Relaxed structures from a DFT study of Ni on Dy's site in Dy2O3 (Ia-3)

They can include metastable forms and reference structures, such as a clean host or a free molecule. Learned potentials proposed many of the starting structures, and made any amorphous part.

A periodic cell (Dy63NiO96, charge +2, atomic moments summing to 2.7 μB), relaxed in r2SCAN:
160
Lattice="-10.5989 -10.5989 0 -10.5989 0 -10.5989 0 -10.5989 -10.5989" pbc="T T T"
O -11.923 -11.83 -20.346
O -14.836 -14.38 -19.841
O -17.281 -16.957 -19.708
Dy -13.579 -15.882 -18.554
Dy -12.873 -10.602 -18.582
Dy -15.898 -13.243 -18.214
Dy -10.576 -7.939 -18.213
O -17.269 -14.852 -17.396
O -14.514 -11.639 -17.414
O -9.23 -9.578 -17.414
O -16.955 -19.711 -17.294
O -14.843 -17.393 -17.278
O -11.643 -12.086 -17.33
O -14.401 -14.525 -16.957
O -12.103 -9.229 -16.99
O -19.698 -17.28 -16.942
Dy -13.24 -18.21 -15.898
Dy -15.886 -15.897 -15.906
Dy -10.6 -15.896 -15.898
Dy -18.543 -13.587 -15.892
Dy -13.248 -12.91 -15.917
Dy -10.603 -10.604 -15.9
Dy -5.3 -10.596 -15.898
Dy -7.943 -8.297 -15.889
O -17.386 -17.283 -14.859
O -12.103 -14.536 -14.853
O -9.117 -11.97 -14.853
O -14.401 -9.228 -14.853
O -14.382 -19.842 -14.838
O -11.629 -17.425 -14.506
O -16.943 -14.414 -14.532
O -14.846 -12.1 -14.542
O -9.561 -9.102 -14.54
O -11.649 -6.794 -14.53
O -14.523 -16.954 -14.409
O -19.832 -14.851 -14.394
O -9.234 -14.854 -14.396
O -11.972 -11.647 -14.428
O -6.666 -9.553 -14.403
Dy -15.879 -18.553 -13.586
Dy -10.609 -13.253 -13.587
Dy -18.203 -15.906 -13.261
Dy -12.904 -15.919 -13.254
Dy -13.584 -10.602 -13.255
Dy -3.006 -10.655 -13.228
Dy -8.298 -10.598 -13.247
Dy -12.911 -5.31 -13.247
Dy -15.881 -13.258 -12.93
Dy -5.326 -13.255 -12.896
Dy -10.597 -7.942 -12.906
Dy -10.604 -18.585 -12.844
O -9.233 -17.029 -12.099
O -14.525 -14.865 -12.097
O -17.27 -11.649 -12.112
O -6.681 -11.635 -12.089
O -11.968 -9.55 -12.101
O -9.226 -6.327 -12.086
O -11.64 -14.437 -11.971
O -20.183 -12.085 -11.96
O -9.561 -12.095 -11.972
O -14.853 -9.115 -11.968
O -4.171 -9.105 -11.973
O -6.339 -6.804 -11.97
O -11.65 -3.814 -11.979
O -11.809 -20.445 -11.821
O -17.401 -14.518 -11.651
O -14.401 -11.98 -11.652
O -12.1 -17.346 -11.648
O -6.805 -14.533 -11.64
O -3.839 -11.974 -11.632
O -9.104 -9.219 -11.647
O -12.084 -6.663 -11.633
Dy -18.528 -12.901 -10.658
Dy -7.961 -18.237 -10.557
Dy -10.603 -15.91 -10.593
Dy -5.301 -15.896 -10.598
Dy -13.245 -13.597 -10.604
Dy -7.958 -12.904 -10.597
Dy -15.88 -10.605 -10.605
Dy -10.601 -10.598 -10.598
Dy -5.318 -10.591 -10.59
Dy -13.242 -8.292 -10.601
Dy -7.955 -7.598 -10.593
Dy -10.596 -5.285 -10.604
Dy -5.301 -5.298 -10.598
Dy -13.238 -2.958 -10.639
Dy -2.671 -8.295 -10.54
O -9.115 -14.532 -9.563
O -17.36 -9.221 -9.565
O -14.395 -6.662 -9.557
O -12.096 -11.977 -9.549
O -6.798 -9.216 -9.546
O -3.799 -6.677 -9.546
O -9.099 -3.849 -9.549
O -9.389 -0.751 -9.377
O -9.549 -17.382 -9.218
O -14.861 -14.392 -9.227
O -17.029 -12.091 -9.224
O -6.348 -12.081 -9.229
O -11.639 -9.101 -9.225
O -1.016 -9.111 -9.236
O -9.559 -6.759 -9.225
O -11.974 -14.867 -9.111
O -9.231 -11.646 -9.096
O -14.518 -9.561 -9.108
O -3.929 -9.547 -9.084
O -6.674 -6.331 -9.1
O -11.965 -4.163 -9.097
Dy -10.595 -2.611 -8.352
Dy -10.603 -13.254 -8.29
Dy -15.873 -7.941 -8.301
Dy -5.318 -7.938 -8.268
Dy -8.288 -15.886 -7.95
Dy -18.192 -10.541 -7.968
Dy -12.902 -10.598 -7.949
Dy -7.615 -10.593 -7.942
Dy -8.294 -5.276 -7.943
Dy -2.997 -5.289 -7.936
Dy -10.59 -7.943 -7.609
Dy -5.32 -2.642 -7.611
O -14.534 -11.642 -6.794
O -9.227 -9.549 -6.77
O -11.965 -6.34 -6.801
O -1.368 -6.344 -6.803
O -6.676 -4.241 -6.788
O -9.55 -14.402 -6.667
O -11.639 -12.093 -6.657
O -6.354 -9.096 -6.655
O -4.256 -6.782 -6.666
O -9.57 -3.77 -6.692
O -6.816 -1.353 -6.358
O -6.8 -11.968 -6.345
O -12.083 -9.226 -6.344
O -9.096 -6.658 -6.343
O -3.814 -3.912 -6.338
Dy -13.257 -12.897 -5.308
Dy -10.596 -10.591 -5.297
Dy -5.302 -10.598 -5.299
Dy -7.952 -8.285 -5.281
Dy -2.657 -7.609 -5.305
Dy -5.313 -5.3 -5.292
Dy -0.002 -5.298 -5.299
Dy -7.959 -2.985 -5.299
O -1.502 -3.915 -4.254
O -9.097 -11.967 -4.207
O -6.799 -6.67 -4.24
O -9.555 -9.11 -3.867
O -6.355 -3.802 -3.921
O -4.245 -1.484 -3.903
O -11.969 -11.619 -3.784
O -6.687 -9.557 -3.783
O -3.931 -6.344 -3.801
Dy -10.623 -13.257 -2.984
Dy -5.303 -7.952 -2.984
Dy -8.327 -10.594 -2.615
Dy -7.619 -5.311 -2.644
O -3.917 -4.238 -1.49
O -6.363 -6.814 -1.357
O -9.275 -9.366 -0.852
Ni 0 0.001 0.001

A periodic cell (Dy31NiO48, charge +2, net moment 3 μB), relaxed in HSE06:
80
Lattice="0 0 -10.5989 0 10.5989 0 10.5989 0 0" pbc="T T T"
Ni 0.006 0.005 -10.594
Dy 5.305 0.006 -10.593
Dy 0.005 5.305 -10.592
Dy 5.305 5.306 -10.593
Dy 7.885 2.35 -10.546
Dy 2.638 2.963 -10.549
O 9.304 9.401 -9.755
O 3.835 1.385 -9.551
O 1.511 6.731 -9.55
O 6.803 3.953 -9.529
O 1.215 9.838 -9.465
O 9.575 1.535 -9.287
O 1.048 3.842 -9.216
O 6.361 6.844 -9.238
O 4.185 9.118 -9.214
O 6.674 1.061 -9.085
O 3.914 4.257 -9.1
O 9.243 6.436 -9.094
Dy 0.018 7.988 -8.361
Dy 5.3 2.678 -8.262
Dy 3.01 0.066 -7.952
Dy 8.326 10.597 -7.994
Dy 2.314 5.332 -7.932
Dy 7.621 5.344 -7.929
Dy 0.046 2.687 -7.601
Dy 5.291 7.962 -7.603
O 1.369 1.018 -6.801
O 9.246 4.269 -6.806
O 3.93 6.362 -6.785
O 6.69 9.573 -6.82
O 4.233 1.494 -6.673
O 6.361 3.822 -6.666
O 1.036 6.844 -6.683
O 9.575 9.117 -6.723
O 9.113 1.374 -6.419
O 1.506 3.92 -6.34
O 6.797 6.699 -6.336
O 3.78 9.255 -6.349
Dy 0.006 0.006 -5.294
Dy 5.306 0.007 -5.294
Dy 2.65 2.301 -5.26
Dy 7.961 2.989 -5.309
Dy 0.006 5.305 -5.293
Dy 5.306 5.306 -5.293
Dy 2.649 7.622 -5.279
Dy 7.961 8.31 -5.325
O 3.814 3.912 -4.252
O 6.832 1.356 -4.237
O 9.105 6.691 -4.247
O 1.498 9.236 -4.168
O 1.034 1.494 -3.864
O 9.574 3.766 -3.904
O 4.249 6.79 -3.92
O 6.377 9.118 -3.914
O 3.921 1.037 -3.767
O 6.681 4.249 -3.801
O 1.365 6.343 -3.78
O 9.241 9.594 -3.786
Dy 5.318 2.648 -2.984
Dy 10.564 7.926 -2.985
Dy 2.99 5.266 -2.658
Dy 8.297 5.28 -2.656
Dy 2.283 0.015 -2.593
Dy 7.601 10.544 -2.635
Dy 5.311 7.933 -2.325
Dy 10.594 2.623 -2.226
O 1.366 4.176 -1.492
O 6.696 6.353 -1.486
O 3.936 9.549 -1.503
O 6.426 1.494 -1.373
O 9.563 6.769 -1.37
O 4.251 3.767 -1.349
O 1.035 9.077 -1.299
O 9.395 0.775 -1.122
O 3.806 6.658 -1.059
O 9.1 3.88 -1.038
O 6.775 9.226 -1.036
O 1.307 1.21 -0.831
Dy 7.973 7.648 -0.039
Dy 2.725 8.262 -0.04

A periodic cell (Dy31NiO48, net moment 1 μB), relaxed in HSE06:
80
Lattice="0 0 -10.5989 0 10.5989 0 10.5989 0 0" pbc="T T T"
Dy 2.614 2.953 -10.562
Dy 2.596 8.361 -10.591
Ni 0.005 10.594 -10.598
O 9.303 9.339 -9.775
O 3.831 1.371 -9.558
O 6.824 3.914 -9.569
O 1.513 6.677 -9.573
O 9.768 1.317 -9.373
O 1.04 3.824 -9.22
O 6.367 6.819 -9.248
O 4.244 9.098 -9.236
O 6.728 1.027 -9.112
O 3.924 4.237 -9.101
O 9.233 6.404 -9.116
O 1.382 9.603 -9.112
Dy 5.331 2.645 -8.301
Dy 0.056 7.994 -8.346
Dy 2.982 0.01 -7.962
Dy 7.624 5.309 -7.971
Dy 8.379 10.563 -8.033
Dy 2.312 5.308 -7.945
Dy 0.041 2.612 -7.645
Dy 5.299 7.952 -7.618
O 1.385 1.041 -6.761
O 9.25 4.234 -6.834
O 3.927 6.35 -6.792
O 6.694 9.562 -6.841
O 4.266 1.516 -6.661
O 6.356 3.81 -6.682
O 1.05 6.813 -6.674
O 9.57 9.097 -6.716
O 9.108 1.358 -6.422
O 1.495 3.912 -6.353
O 6.8 6.666 -6.356
O 3.791 9.23 -6.345
Dy 5.3 -0.001 -5.303
Dy 2.655 2.3 -5.276
Dy 7.953 2.977 -5.327
Dy 0.001 5.298 -5.302
Dy 5.299 5.297 -5.301
Dy 2.645 7.615 -5.278
Dy 7.945 8.295 -5.328
Dy 0 10.596 -5.301
O 6.808 1.363 -4.258
O 9.104 6.682 -4.251
O 3.799 3.927 -4.247
O 1.493 9.234 -4.18
O 1.031 1.497 -3.888
O 9.548 3.782 -3.931
O 4.243 6.785 -3.92
O 6.331 9.079 -3.945
O 3.905 1.031 -3.762
O 6.674 4.244 -3.811
O 1.349 6.36 -3.768
O 9.214 9.552 -3.841
Dy 5.3 2.643 -2.987
Dy 10.558 7.981 -2.959
Dy 8.289 5.287 -2.658
Dy 2.22 0.031 -2.572
Dy 2.975 5.284 -2.633
Dy 7.618 10.584 -2.642
Dy 10.543 2.6 -2.26
Dy 5.27 7.949 -2.302
O 9.213 0.999 -1.499
O 1.367 4.19 -1.486
O 6.676 6.357 -1.502
O 3.871 9.567 -1.493
O 6.352 1.495 -1.368
O 4.232 3.774 -1.356
O 9.56 6.771 -1.382
O 0.831 9.278 -1.229
O 9.088 3.919 -1.03
O 3.774 6.68 -1.036
O 6.768 9.223 -1.047
O 1.296 1.252 -0.826
Dy 8.005 2.231 -0.013
Dy 0 5.297 -0.002
Dy 5.299 5.297 -0.003
Dy 7.985 7.642 -0.04
Dy 5.3 10.595 -0.002

A periodic cell (Dy31NiO48, charge -1, net moment 2 μB), relaxed in HSE06 with forces of up to 0.10 eV/Å left:
80
Lattice="0 0 -10.5989 0 10.5989 0 10.5989 0 0" pbc="T T T"
Ni 0.001 0.016 -10.587
Dy 8.011 2.244 -10.584
Dy 2.618 2.962 -10.588
O 3.824 1.38 -9.554
O 6.814 3.92 -9.563
O 1.498 6.689 -9.571
O 9.144 9.255 -9.627
O 9.627 1.452 -9.255
O 1.046 3.825 -9.221
O 6.353 6.812 -9.239
O 4.24 9.109 -9.232
O 1.339 9.638 -9.16
O 6.686 1.03 -9.1
O 3.931 4.257 -9.093
O 9.23 6.359 -9.109
Dy 0.015 8.016 -8.361
Dy 5.314 2.648 -8.299
Dy 2.962 0.013 -7.982
Dy 2.3 5.316 -7.954
Dy 7.614 5.302 -7.964
Dy 8.354 10.586 -8.013
Dy 0.009 2.621 -7.636
Dy 5.293 7.96 -7.618
O 1.378 1.048 -6.776
O 9.235 4.246 -6.813
O 3.928 6.349 -6.799
O 6.679 9.559 -6.819
O 4.256 1.509 -6.668
O 6.349 3.804 -6.672
O 1.036 6.816 -6.684
O 9.568 9.098 -6.691
O 9.105 1.369 -6.357
O 6.795 6.671 -6.355
O 3.787 9.236 -6.357
O 1.508 3.933 -6.343
Dy -0.001 -0.001 -5.302
Dy 5.298 -0.001 -5.302
Dy 2.647 2.3 -5.285
Dy 7.958 2.984 -5.305
Dy 5.299 5.3 -5.301
Dy 10.597 5.298 -5.303
Dy 2.636 7.615 -5.302
Dy 7.95 8.297 -5.316
O 3.801 3.928 -4.25
O 9.087 6.662 -4.264
O 1.492 9.231 -4.25
O 6.809 1.362 -4.247
O 1.029 1.499 -3.91
O 9.559 3.78 -3.92
O 4.246 6.796 -3.931
O 6.339 9.09 -3.937
O 3.917 1.037 -3.785
O 6.668 4.246 -3.804
O 1.361 6.351 -3.794
O 9.218 9.552 -3.827
Dy 5.3 2.637 -2.985
Dy 10.587 7.976 -2.97
Dy 8.296 5.284 -2.652
Dy 2.24 0.01 -2.587
Dy 2.981 5.295 -2.641
Dy 7.634 10.585 -2.621
Dy 5.285 7.951 -2.305
Dy 10.582 2.584 -2.244
O 1.367 4.238 -1.495
O 6.664 6.34 -1.511
O 3.914 9.57 -1.503
O 9.251 0.97 -1.449
O 6.357 1.493 -1.37
O 4.243 3.787 -1.365
O 9.55 6.773 -1.384
O 0.988 9.128 -1.362
O 1.442 1.337 -0.963
O 9.097 3.911 -1.033
O 3.783 6.679 -1.042
O 6.773 9.219 -1.049
Dy 5.298 0 -0.003
Dy 5.298 5.3 -0.002
Dy 10.597 5.299 -0.003
Dy 7.978 7.635 -0.016
Dy 2.587 8.353 -0.019

A periodic cell (Dy31NiO48, charge -2, net moment 1 μB), relaxed in HSE06:
80
Lattice="0 0 -10.5989 0 10.5989 0 10.5989 0 0" pbc="T T T"
Dy 2.619 2.96 -10.579
Dy 5.318 10.582 -10.597
Ni 0.516 0.58 -10.024
O 3.846 1.376 -9.556
O 6.803 3.905 -9.576
O 1.496 6.688 -9.556
O 8.901 9.093 -9.387
O 9.547 1.511 -9.229
O 1.04 3.842 -9.223
O 6.321 6.766 -9.239
O 4.272 9.113 -9.217
O 6.685 1.045 -9.108
O 3.93 4.251 -9.093
O 9.235 6.294 -9.115
O 1.38 9.567 -9.121
Dy 10.565 8.016 -8.355
Dy 5.314 2.639 -8.305
Dy 2.965 0.019 -7.987
Dy 2.293 5.314 -7.963
Dy 7.613 5.278 -7.976
Dy 8.303 10.591 -7.98
Dy 0.024 2.618 -7.631
Dy 5.305 7.952 -7.622
O 1.378 1.037 -6.758
O 9.224 4.23 -6.814
O 3.931 6.34 -6.806
O 6.663 9.559 -6.796
O 4.254 1.505 -6.668
O 6.346 3.793 -6.67
O 1.024 6.804 -6.698
O 9.581 9.104 -6.643
O 6.799 6.657 -6.363
O 3.785 9.22 -6.372
O 9.114 1.383 -6.335
O 1.507 3.927 -6.349
Dy 10.585 0.003 -5.283
Dy 2.64 2.289 -5.285
Dy 7.957 2.978 -5.293
Dy 5.298 5.295 -5.302
Dy 10.584 5.295 -5.329
Dy 2.625 7.607 -5.323
Dy 7.95 8.289 -5.318
Dy 5.271 10.579 -5.302
O 6.767 1.358 -4.283
O 3.794 3.927 -4.257
O 9.065 6.636 -4.288
O 1.482 9.226 -4.317
O 6.317 9.063 -3.96
O 1.046 1.489 -3.91
O 9.567 3.799 -3.934
O 4.239 6.796 -3.941
O 3.904 1.02 -3.798
O 6.66 4.236 -3.801
O 1.362 6.312 -3.836
O 9.206 9.53 -3.809
Dy 5.277 2.622 -2.992
Dy 0.001 7.938 -3.005
Dy 8.293 5.281 -2.651
Dy 7.603 10.597 -2.657
Dy 2.98 5.304 -2.644
Dy 2.253 10.55 -2.588
Dy 10.596 2.61 -2.287
Dy 5.287 7.945 -2.308
O 9.088 1.212 -1.702
O 1.386 4.259 -1.485
O 6.646 6.313 -1.531
O 1.226 8.874 -1.529
O 3.966 9.576 -1.499
O 6.29 1.483 -1.372
O 4.232 3.782 -1.377
O 9.532 6.791 -1.396
O 6.796 9.205 -1.069
O 1.518 1.349 -1.03
O 9.106 3.958 -1.019
O 3.808 6.659 -1.04
Dy 8.001 2.255 -0.046
Dy 0.007 5.318 -0.017
Dy 5.297 5.272 -0.017
Dy 7.946 7.602 0
Dy 2.619 8.312 -0.012

A periodic cell (Dy31NiO48, charge -3), relaxed in HSE06:
80
Lattice="0 0 -10.5989 0 10.5989 0 10.5989 0 0" pbc="T T T"
O 3.858 1.386 -9.566
O 6.802 3.914 -9.592
O 1.492 6.679 -9.57
O 8.845 9.06 -9.386
Ni 0.238 0.31 -9.303
O 9.481 1.601 -9.266
O 1.048 3.841 -9.227
O 6.319 6.763 -9.248
O 4.275 9.119 -9.23
O 6.679 1.044 -9.127
O 3.945 4.262 -9.093
O 9.22 6.285 -9.128
O 1.414 9.486 -9.074
Dy 5.324 2.641 -8.318
Dy 10.534 8.007 -8.342
Dy 8.322 0.007 -8
Dy 2.947 0.053 -8
Dy 2.297 5.309 -7.981
Dy 7.618 5.266 -7.983
Dy 0.075 2.552 -7.65
Dy 5.308 7.965 -7.637
O 9.232 4.222 -6.828
O 3.939 6.341 -6.822
O 6.669 9.553 -6.805
O 1.454 1.034 -6.659
O 4.271 1.523 -6.681
O 6.357 3.789 -6.677
O 1.027 6.793 -6.714
O 9.547 9.049 -6.625
O 1.529 3.925 -6.359
O 6.797 6.65 -6.373
O 3.791 9.223 -6.382
O 9.127 1.372 -6.329
Dy 10.595 5.279 -5.351
Dy 2.647 2.296 -5.267
Dy 7.982 2.973 -5.305
Dy 5.301 5.29 -5.317
Dy 2.63 7.6 -5.347
Dy 7.94 8.275 -5.316
Dy 5.282 10.589 -5.337
Dy 10.591 10.578 -5.309
O 6.771 1.362 -4.298
O 9.077 6.627 -4.302
O 1.473 9.198 -4.349
O 3.807 3.943 -4.248
O 1.015 1.473 -3.958
O 9.582 3.805 -3.95
O 4.249 6.8 -3.956
O 6.307 9.077 -3.969
O 1.373 6.309 -3.859
O 3.926 1.015 -3.828
O 6.67 4.234 -3.815
O 9.205 9.515 -3.808
Dy 5.277 2.624 -3.003
Dy 0.011 7.932 -3.017
Dy 7.608 0.002 -2.675
Dy 8.305 5.275 -2.666
Dy 2.984 5.313 -2.644
Dy 2.282 10.55 -2.629
Dy 0.037 2.595 -2.302
Dy 5.292 7.947 -2.323
O 9.078 1.239 -1.749
O 1.242 8.876 -1.552
O 1.38 4.319 -1.487
O 6.643 6.305 -1.55
O 3.975 9.565 -1.509
O 6.274 1.468 -1.397
O 4.248 3.799 -1.385
O 9.537 6.79 -1.407
O 1.71 1.498 -1.278
O 6.8 9.201 -1.084
O 9.11 3.967 -1.04
O 3.814 6.67 -1.046
Dy 7.992 2.274 -0.087
Dy 2.61 2.944 -0.002
Dy 0.005 5.309 -0.015
Dy 5.29 5.274 -0.021
Dy 7.938 7.582 -0.021
Dy 2.611 8.309 -0.021
Dy 5.318 10.58 -0.005

A periodic cell (Dy31NiO48, charge +3), relaxed in HSE06 with forces of up to 0.11 eV/Å left:
80
Lattice="0 0 -10.5989 0 10.5989 0 10.5989 0 0" pbc="T T T"
Dy 7.992 2.23 -10.555
Dy 2.665 2.972 -10.539
Ni 10.514 10.598 -10.517
O 9.284 9.378 -9.785
O 3.835 1.379 -9.556
O 6.824 3.906 -9.573
O 1.499 6.733 -9.585
O 9.786 1.265 -9.33
O 1.19 9.789 -9.27
O 1.044 3.823 -9.236
O 6.362 6.819 -9.227
O 4.137 9.109 -9.248
O 6.71 1.018 -9.068
O 3.911 4.238 -9.121
O 9.248 6.425 -9.138
Dy 5.325 2.663 -8.284
Dy 0.036 7.988 -8.342
Dy 2.938 0.064 -7.966
Dy 2.3 5.327 -7.96
Dy 7.658 5.281 -8.048
Dy 8.359 10.555 -7.992
Dy 5.179 7.955 -7.697
Dy 0.045 2.639 -7.635
O 6.686 9.398 -6.856
O 1.381 1.065 -6.756
O 9.246 4.245 -6.836
O 3.932 6.346 -6.796
O 4.261 1.503 -6.682
O 6.359 3.89 -6.686
O 1.042 6.823 -6.687
O 9.581 9.116 -6.701
O 9.097 1.362 -6.43
O 1.503 3.926 -6.367
O 6.86 6.699 -6.363
O 3.757 9.253 -6.374
Dy 0.008 0.03 -5.307
Dy 2.662 2.328 -5.296
Dy 7.952 2.988 -5.329
Dy 0.011 5.285 -5.31
Dy 5.229 5.271 -5.262
Dy 2.639 7.614 -5.289
Dy 8.004 8.345 -5.263
Dy 5.304 10.592 -5.311
O 6.83 1.353 -4.253
O 9.1 6.688 -4.251
O 3.816 3.928 -4.242
O 1.507 9.23 -4.164
O 1.063 1.511 -3.88
O 9.553 3.755 -3.912
O 4.231 6.785 -3.918
O 6.363 9.112 -3.916
O 3.951 1.043 -3.805
O 6.678 4.264 -3.82
O 1.342 6.355 -3.772
O 9.238 9.585 -3.823
Dy 5.341 2.65 -2.976
Dy 10.545 7.954 -3.01
Dy 2.328 0.037 -2.713
Dy 2.959 5.274 -2.629
Dy 8.291 5.27 -2.646
Dy 7.625 10.56 -2.61
Dy 10.534 2.573 -2.262
Dy 5.276 7.94 -2.307
O 1.36 4.09 -1.501
O 6.693 6.359 -1.492
O 3.868 9.563 -1.507
O 6.418 1.498 -1.355
O 4.242 3.775 -1.356
O 9.603 6.802 -1.385
O 9.327 0.803 -1.24
O 0.765 9.481 -1.198
O 9.095 3.874 -1.032
O 3.752 6.691 -1.036
O 6.75 9.222 -1.032
O 1.281 1.051 -0.809
Dy 7.965 7.636 -0.057
Dy 5.302 0.009 -0.007
Dy 0.012 5.288 -0.018
Dy 5.294 5.303 -0.017
Dy 2.598 8.379 -0.028

A periodic cell (Dy31NiO48, charge +2, net moment 1 μB), relaxed in HSE06 with forces of up to 0.14 eV/Å left:
80
Lattice="0 0 -10.5989 0 10.5989 0 10.5989 0 0" pbc="T T T"
Ni 0.003 0.009 -10.594
Dy 5.306 0.006 -10.593
Dy 7.924 2.307 -10.572
Dy 0.006 5.306 -10.593
Dy 5.306 5.305 -10.593
Dy 2.638 2.971 -10.548
O 9.325 9.376 -9.781
O 3.843 1.386 -9.553
O 1.513 6.718 -9.553
O 6.82 3.941 -9.539
O 9.741 1.357 -9.421
O 1.268 9.772 -9.377
O 1.044 3.842 -9.216
O 6.363 6.838 -9.238
O 4.193 9.113 -9.219
O 6.718 1.053 -9.094
O 3.918 4.251 -9.1
O 9.243 6.433 -9.099
Dy 0.03 7.981 -8.356
Dy 5.321 2.673 -8.276
Dy 3.005 0.062 -7.958
Dy 8.345 10.559 -8.004
Dy 2.322 5.333 -7.931
Dy 7.624 5.337 -7.94
Dy 0.064 2.669 -7.619
Dy 5.293 7.958 -7.606
O 1.378 1.023 -6.787
O 9.255 4.253 -6.821
O 3.927 6.365 -6.779
O 6.695 9.571 -6.824
O 4.242 1.496 -6.675
O 6.363 3.818 -6.669
O 1.047 6.837 -6.675
O 9.582 9.108 -6.719
O 9.117 1.368 -6.462
O 1.491 3.908 -6.352
O 6.8 6.691 -6.337
O 3.777 9.257 -6.348
Dy 0.006 0.006 -5.293
Dy 5.305 0.006 -5.293
Dy 2.657 2.305 -5.262
Dy 7.963 2.979 -5.319
Dy 0.006 5.306 -5.294
Dy 5.305 5.305 -5.294
Dy 2.647 7.632 -5.267
Dy 7.954 8.305 -5.326
O 6.833 1.354 -4.24
O 3.81 3.92 -4.25
O 9.12 6.703 -4.234
O 1.494 9.243 -4.122
O 1.029 1.504 -3.868
O 9.563 3.775 -3.912
O 4.247 6.793 -3.918
O 6.369 9.114 -3.912
O 3.915 1.04 -3.762
O 6.683 4.246 -3.808
O 1.355 6.358 -3.766
O 9.232 9.586 -3.801
Dy 5.318 2.653 -2.981
Dy 10.546 7.942 -2.967
Dy 8.289 5.278 -2.655
Dy 2.266 0.054 -2.581
Dy 2.986 5.274 -2.647
Dy 7.606 10.549 -2.63
Dy 5.289 7.938 -2.312
Dy 10.579 2.63 -2.232
O 1.367 4.178 -1.488
O 6.693 6.36 -1.488
O 3.892 9.558 -1.493
O 6.418 1.498 -1.368
O 9.566 6.769 -1.37
O 4.247 3.772 -1.349
O 9.341 0.84 -1.216
O 0.87 9.255 -1.161
O 9.098 3.893 -1.034
O 3.792 6.669 -1.048
O 6.768 9.225 -1.034
O 1.283 1.238 -0.807
Dy 7.971 7.64 -0.038
Dy 2.689 8.302 -0.015

A periodic cell (Dy31NiO48, charge +2, net moment 3 μB), relaxed in DD-RSH-CAM with forces of up to 0.23 eV/Å left:
80
Lattice="0 0 -10.5989 0 10.5989 0 10.5989 0 0" pbc="T T T"
Dy 5.315 0 -10.596
Dy 5.317 5.326 -10.594
Dy 7.918 2.362 -10.509
Dy 2.717 3.028 -10.512
Ni 10.494 10.562 -10.524
O 3.838 1.391 -9.55
O 1.474 6.756 -9.556
O 9.154 9.238 -9.597
O 6.811 3.943 -9.538
O 9.592 1.459 -9.335
O 1.077 3.849 -9.22
O 6.353 6.826 -9.23
O 4.144 9.117 -9.229
O 6.668 1.062 -9.088
O 3.934 4.274 -9.092
O 9.234 6.327 -9.111
O 1.196 9.846 -9.093
Dy 5.319 2.676 -8.262
Dy 10.534 7.917 -8.309
Dy 8.328 10.59 -8
Dy 3.064 0.069 -7.898
Dy 2.306 5.339 -7.924
Dy 7.614 5.325 -7.924
Dy 0.014 2.639 -7.65
Dy 5.293 7.957 -7.608
O 1.38 1.023 -6.811
O 9.243 4.255 -6.808
O 3.93 6.361 -6.782
O 6.68 9.563 -6.818
O 4.26 1.519 -6.661
O 6.362 3.818 -6.667
O 1.038 6.818 -6.67
O 9.572 9.106 -6.677
O 9.129 1.374 -6.383
O 1.502 3.931 -6.345
O 6.798 6.693 -6.339
O 3.804 9.245 -6.329
Dy 0 0.005 -5.31
Dy 5.32 0.011 -5.307
Dy 2.658 2.329 -5.282
Dy 7.962 2.987 -5.322
Dy 0.005 5.323 -5.303
Dy 5.307 5.306 -5.293
Dy 2.65 7.611 -5.281
Dy 7.958 8.297 -5.316
O 6.814 1.369 -4.25
O 3.824 3.917 -4.24
O 9.12 6.712 -4.226
O 1.495 9.222 -4.203
O 1.064 1.492 -3.888
O 9.57 3.804 -3.926
O 4.242 6.775 -3.917
O 6.348 9.096 -3.936
O 3.947 1.054 -3.786
O 6.692 4.251 -3.813
O 1.36 6.357 -3.752
O 9.238 9.605 -3.769
Dy 5.334 2.66 -2.979
Dy 10.584 7.986 -2.931
Dy 2.993 5.272 -2.662
Dy 8.286 5.311 -2.661
Dy 7.539 10.536 -2.681
Dy 2.326 10.575 -2.685
Dy 10.591 2.698 -2.363
Dy 5.303 7.927 -2.327
O 9.394 0.793 -1.473
O 1.397 4.119 -1.497
O 6.677 6.342 -1.499
O 3.937 9.545 -1.514
O 6.457 1.488 -1.361
O 9.577 6.771 -1.36
O 4.278 3.797 -1.343
O 1.007 9.305 -1.217
O 9.116 3.861 -1.074
O 3.78 6.676 -1.048
O 6.764 9.212 -1.048
O 1.439 1.272 -0.917
Dy 2.68 8.277 -0.073
Dy 0.006 5.284 0
Dy 7.969 7.635 -0.01
